First-principles data

We ran r2SCAN on Ge4SSe3 [Pmmm] (remark: without LO-TO splitting) and found that its highest phonon wavenumber at q = 0 (without LO–TO splitting) is 192 1/cm. We ran PBEsol on Zr6CuIn [Pm-3] (remark: without LO-TO splitting) and found that its highest phonon wavenumber at q = 0 (without LO–TO splitting) is 244 1/cm. When ordered Sn0.4Si0.2Ge0.4 [R3m, rhombohedral] is calculated with PET-OMat-S (machine-learned potential) (remark: without LO-TO splitting), the highest phonon wavenumber at q = 0 (without LO–TO splitting) is 353 1/cm. When GaS [Pnnm, orthorhombic] is calculated with r2SCAN+D4 (remark: without LO-TO splitting), the highest phonon wavenumber at q = 0 (without LO–TO splitting) is 404 1/cm. Experiment gives GaS (β, P63/mmc) a highest zone-centre phonon of 360.7 cm⁻¹ (298 K, A1g mode, Raman). We ran PBEsol+SOC on K2CuIrH6 [P-3m1] (+1% biaxial strain in the (0001) plane) (remark: without LO-TO splitting) and found that its highest phonon wavenumber at q = 0 (without LO–TO splitting) is 1940 1/cm. When LuAl2Si2 [P-3m1, trigonal] is calculated with rev-vdW-DF2 (remark: without LO-TO splitting), the highest phonon wavenumber at q = 0 (without LO–TO splitting) is 377 1/cm. When CrGa [Cmcm, orthorhombic] is calculated with PBEsol (remark: without LO-TO splitting), the highest phonon wavenumber at q = 0 (without LO–TO splitting) is 304 1/cm. When VNb2TaC4 [Pmmm, orthorhombic] is calculated with PBEsol (remark: without LO-TO splitting), the highest phonon wavenumber at q = 0 (without LO–TO splitting) is 700 1/cm. We ran LDA on TiIrRhSn [I-4m2, tetragonal] (remark: without LO-TO splitting) and found that its highest phonon wavenumber at q = 0 (without LO–TO splitting) is 262 1/cm. When orthorhombic Cd2SnO4 (under biaxial strain of +2.4% in the (100) plane, other dimensions fixed) is calculated with HSE06 (remark: without LO-TO splitting), the highest phonon wavenumber at q = 0 (without LO–TO splitting) is 603 1/cm. When MgPtPdSi [F-43m, cubic] is calculated with SevenNet-l3i5 (machine-learned potential) (remark: without LO-TO splitting), the highest phonon wavenumber at q = 0 (without LO–TO splitting) is 272 1/cm. When In2Ga5P3Sb4 [R3m, rhombohedral] is calculated with PET-OMat-S (machine-learned potential) (remark: without LO-TO splitting), the highest phonon wavenumber at q = 0 (without LO–TO splitting) is 336 1/cm. When BaCaGa [P4/nmm, tetragonal] is calculated with PBEsol (remark: without LO-TO splitting), the highest phonon wavenumber at q = 0 (without LO–TO splitting) is 179 1/cm. When SrCaBeP2 [Cmc21] is calculated with PBEsol (remark: without LO-TO splitting), the highest phonon wavenumber at q = 0 (without LO–TO splitting) is 447 1/cm. When Fe2Pd3Cu [P4/mmm, tetragonal] (in the Fe2Pd3Au lattice) is calculated with HSE06 (remark: without LO-TO splitting), the highest phonon wavenumber at q = 0 (without LO–TO splitting) is 205 1/cm. We ran PBEsol on Ti6CSb [R-3] (remark: without LO-TO splitting) and found that its highest phonon wavenumber at q = 0 (without LO–TO splitting) is 683 1/cm. When NbW2VC4 [Cmm2, orthorhombic] is calculated with PBEsol (remark: without LO-TO splitting), the highest phonon wavenumber at q = 0 (without LO–TO splitting) is 666 1/cm. We ran HSE06 on YInO3 [P6_3/mmc, hexagonal] (in the LaInO3 lattice) (remark: without LO-TO splitting) and found that its highest phonon wavenumber at q = 0 (without LO–TO splitting) is 584 1/cm. When unstrained YInO3 (P63cm) is measured, the highest zone-centre phonon is 611 cm⁻¹ (powder, 295 K, Raman). We ran r2SCAN on BaSbO3 [R3] (remark: without LO-TO splitting) and found that its highest phonon wavenumber at q = 0 (without LO–TO splitting) is 676 1/cm. In experiments on BaSbO3 (breathing-distorted cubic perovskite, Fm-3m), the highest zone-centre phonon is 672 cm⁻¹ (powder, Raman scattering). When CdCoS2 [P-4m2, tetragonal] is calculated with r2SCAN+rVV10 (remark: not the ground state; without LO-TO splitting), the highest phonon wavenumber at q = 0 (without LO–TO splitting) is 311 1/cm. We ran SevenNet-l3i5 (machine-learned potential) on Ti4InC2S [P-6m2, hexagonal] (remark: without LO-TO splitting) and found that its highest phonon wavenumber at q = 0 (without LO–TO splitting) is 559 1/cm. When NaCuGa2O4 [P-6m2] is calculated with MACE-MPA-0 (machine-learned potential) (remark: without LO-TO splitting), the highest phonon wavenumber at q = 0 (without LO–TO splitting) is 671 1/cm. We ran MACE-MPA-0+D3(BJ) (machine-learned potential) on InSbSe3 [Cmc21] (+3% uniaxial strain along [100]) (remark: without LO-TO splitting) and found that its highest phonon wavenumber at q = 0 (without LO–TO splitting) is 205 1/cm. When HfSi2GeO8 [Cmm2] is calculated with PBEsol (remark: without LO-TO splitting), the highest phonon wavenumber at q = 0 (without LO–TO splitting) is 882 1/cm.